Simulation summary

Crystal; Space group; Case; Method; Result; measured
Sc2Mn4SiGeC2; Amm2; shear strain of +4.5% between the [100] and [001] directions; r²SCAN; net magnetic moment 0.70 μB per atom; -
AlSCl; R3m; -0.8% axial strain in the [11-20] direction; r2SCAN+D3(BJ); volume 22.8 Å³ per atom; -
Ba2Ir2Al7Sn; P2/m; -; MACE-MPA-0 (machine-learned potential); lowest optical phonon at the zone centre (negative if imaginary) 42.48 cm⁻¹; -
Co2B; I4/mcm; -; DFT-LDA; net magnetic moment 0.51 μB per atom; net moment = 0.54 μB/atom (at a low temperature, by magnetometry, on a single crystal)
BaCo2Si2; I4/mmm; -; GGA-PBEsol; volume 18.0 Å³ per atom; -
Sr2PdAuIn4; Amm2; -; HSE; calculated band gap 0.00 eV; -
HfS2; -; 2D slab; GGA-PBEsol; calculated band gap 1.22 eV; -
SrAg3Al2; P6/mmm; -; r²SCAN; bulk modulus 73 GPa; -
AgMoP2S6; P2/c; -; rSCAN; density of states within about 0.4 eV of the Fermi level 0.178 states/eV per atom; -
Ti3Rh6SnPb2; Immm; -; vdW-DF3-opt1; density of states within about 0.4 eV of the Fermi level 0.623 states/eV per atom; -
Na4GaCl5; C2/m; -; HSE; calculated smallest direct gap 4.902 eV; -
Na2UO4; Pbam; +1.5% shear strain between [010] and [100]; r²SCAN; static dielectric constant 10.3; -
VAlO3; P6_3/mmc; parallel spin configuration; r²SCAN; net magnetic moment 0.40 μB per atom; -
rutile VO2; -; shear strain of +0.75% between the [110] and [001] directions; GGA-PBEsol; calculated band gap 0.00 eV; unstrained VO2 (P21/c): band gap = 0.6 eV (298 K)
Na2InBiI6; R3; -; GGA-PBEsol; volume 40.4 Å³ per atom; -
TaTiCo3Cu; R3m; +2.4% axial strain in the [0001] direction; optB88-vdW; density of states within about 0.2 eV of the Fermi level 1.363 states/eV per atom; -
Re3Ir; Pm-3m; -; SCAN; volume 14.1 Å³ per atom; -
BaNiPb2; Cmcm; -; DFT-LDA; volume 26.4 Å³ per atom; -
MnFe2Pt2Co5; P4mm; -; GGA-PBEsol; "density 11.94 g/cm³; mean distance to the nearest neighbour 2.443 Å; lattice constant a 2.801 Å; lattice constant c 15.10 Å; mean distance from the Co site to its 12 nearest neighbours 2.591 Å"; -
MoZrW2C4; P2/m; -; HISS; volume 10.6 Å³ per atom; -
YInCl6; C2; -; rev-vdW-DF2; calculated band gap 3.40 eV; -
BaTaNO2; P4/mmm; -; GGA-PBEsol; "shear modulus (Hill average) 132.9 GPa; Young's modulus (Hill average) 327.5 GPa; elastic constant C11 391.7 GPa; elastic constant C12 106.4 GPa; elastic constant C13 98.70 GPa"; -
WMoP2As2; Cm; (010)-plane biaxial strain: +1.5%; PET-OMat-S (machine-learned potential); "energy relative to the unstrained cell 6.102 meV/atom; mean in-plane stress, positive in tension 4.084 GPa"; -
ZnGaNO; Pca21; +1.5% uniaxial strain along [100]; GGA-PBEsol; "hole mass (harmonic mean over directions) 0.423 m_e; energy relative to the unstrained cell 1.583 meV/atom; uniaxial stress, positive in tension 3.053 GPa"; -